| Compound | Symmetry | System | Functional | Volume [Å³/atom] | measured |
|---|---|---|---|---|---|
| chromium silicide CrSi | P213 | ε_[110] = -4.5%, uniaxial | MACE-MPA-0 (machine-learned potential) | 12.3 | unstrained CrSi (P213): volume = 12.33 Å³/atom (diffraction) |
| MoAs2 | Cmc21 | at 12 GPa | PBEsol | 15.6 | MoAs2 (C2) at ambient pressure: volume = 16.77 Å³/atom (diffraction) |
| Ti3MoCoAl5 | P4mm | - | PBEsol | 14.7 | - |
| C14H14N4O6 | P-1 | +1.2% uniaxial strain along [010] | rVV10 | 8.8 | unstrained C14H14N4O6 (P-1): volume = 9.08 Å³/atom (100 K, diffraction) |